Task: estimate the r2SCAN+rVV10 result for Bi in C2/c, #15.
Answer: average volume per atom 33 Å3/atom
As measured, Bi (R-3m) has a volume of 35.39 Å³/atom (diffraction).

Task: estimate the r²SCAN result for CeCuSn in P63mc.
Answer: calculated energy gap 0.0 eV

Task: estimate the HSE06 result for TlCaZrF₇ in Cmcm, #63.
Answer: calculated minimum direct band gap 6.78 eV

Q: What does r²SCAN give for K₅CuSb₂ in R3̄m, #166?
A: The E_form is -0.5 eV atom⁻¹.

Task: estimate the r2SCAN+U result for AlVO4 in I-4.
Answer: E_form -2.7 eV atom⁻¹

Q: What does HSE06 give for TiReF₈ in Cmmm, #65?
A: The calculated minimum direct band gap is 2.07 eV and the density ρ is 4.84 g/cm^3.

Task: estimate the HSE06 result for Rb5S2Cl in P212121.
Answer: calculated energy gap 3.0 eV

Q: What does r²SCAN give for YFe₈Co₄ in I4/mmm, #139?
A: The density ρ is 7.63 g/cm^3, the formation energy ΔE_cp relative to the most competing phases is 57 meV atom⁻¹, the cohesive energy of the solid is 4.74 eV atom⁻¹ and the DOS at E_F is 0.59 per eV per atom.

Q: What does r²SCAN give for TiFeCo₂ in Fm3̄m, #225?
A: The total magnetic moment per atom is 1.4 Bohr magnetons per atom.

Q: What does r2SCAN+U give for ZnCo₂O₃ in Cmc2₁, #36?
A: The average volume per atom is 12 Å3/atom.

Task: estimate the r²SCAN result for Nb5B2P in I4/mcm.
Answer: density ρ 7.63 g/cm^3, formation energy ΔE_cp relative to the most competing phases 423 meV atom⁻¹, cohesive energy of the solid 6.42 eV atom⁻¹ and DOS at E_F 0.62 per eV per atom

Q: What does r²SCAN give for antifluorite Cu₂Te?
A: The bulk modulus K is 78 GPa.

Task: estimate the HSEsol result for Na₂S in Pnma, #62.
Answer: calculated energy gap 3.2 eV

Q: What does r²SCAN give for LiRuIn₂ in Fm3̄m, #225?
A: The bulk modulus K is 107 GPa.

Task: estimate the GGA-PBE result for CaCuP in P6₃/mmc, #194.
Answer: total magnetic moment per atom 0.0 Bohr magnetons per atom

Q: What does GGA-PBE give for CaPdTe in P63mc?
A: The average volume per atom is 24 Å3/atom.

Q: What does GGA-PBE give for Y(OH)F₂ in Pna2₁, #33?
A: The density ρ is 4.24 g/cm^3, the formation energy ΔE_cp relative to the most competing phases is 32 meV atom⁻¹ and the cohesive energy of the solid is 5.48 eV atom⁻¹.

Task: estimate the r²SCAN result for Li₅LuS₄ in P4̄2m, #111.
Answer: total magnetic moment per atom 0.0 Bohr magnetons per atom

Q: What does r²SCAN give for LiScO2 in I41/amd?
A: The density ρ is 3.44 g/cm^3 and the cohesive energy of the solid is 6.07 eV atom⁻¹.

Task: estimate the r²SCAN result for Ni₃CuAs₂Se₂ in P3̄m1, #164.
Answer: E_form -0.2 eV atom⁻¹

Task: estimate the r²SCAN result for half-Heusler LiMgSb in F-43m.
Answer: density ρ 3.48 g/cm^3, formation energy ΔE_cp relative to the most competing phases -85 meV atom⁻¹ and cohesive energy of the solid 2.65 eV atom⁻¹

Task: estimate the GGA-PBE result for CoBe₄B in F4̄3m, #216.
Answer: density ρ 3.93 g/cm^3, formation energy ΔE_cp relative to the most competing phases 234 meV atom⁻¹, cohesive energy of the solid 4.31 eV atom⁻¹ and DOS at E_F 0.10 per eV per atom

Q: What does r²SCAN give for YNi₂Ge₂ in I4/mmm, #139?
A: The shear modulus is 55.4 GPa and the Young's modulus E is 145 GPa.

Task: estimate the r²SCAN result for KAu₄In₂ in I4/mcm, #140 (ISPIN = 1).
Answer: E_form -0.3 eV atom⁻¹

Task: estimate the r²SCAN result for Bi₂GeO₅ in Cmc2₁, #36.
Answer: E_form -1.5 eV atom⁻¹

Q: What does GGA-PBE give for Lu₂(CN₂)₃ in R32, #155?
A: The average volume per atom is 16 Å3/atom.
Measurements on it find a volume of 15.16 Å³/atom (293 K, diffraction).

Q: What does r²SCAN give for MgMn₃C in P4mm, #99?
A: The maximum local magnetic moment is 3.26 μ_B, the J_s is 0.00 T, the magnitude of the spin polarisation P at the Fermi energy is 0.0 % and the energy advantage of parallel spin alignment over the best alternative arrangement is -9.6 meV per magnetic atom.

Task: estimate the r²SCAN result for CsLiNpS₃ in Cmcm, #63.
Answer: average volume per atom 27 Å3/atom

Q: What does r2SCAN+U+rVV10 give for Mn2O3 in Cc?
A: The E_form is -2.0 eV atom⁻¹.
When Mn2O3 (phase not stated) is measured, the formation enthalpy is -959 kJ/mol (298 K).

Task: estimate the r²SCAN result for LiCu₃Si in R3m, #160.
Answer: average volume per atom 12 Å3/atom

Q: What does r2SCAN+rVV10 give for TiMnRuIr in F4̄3m, #216?
A: The average volume per atom is 14 Å3/atom.

Task: estimate the r2SCAN+rVV10 result for Cs₂MnF₆ in Fm3̄m, #225.
Answer: conduction-band-edge exchange splitting ΔE_ex 0.18 eV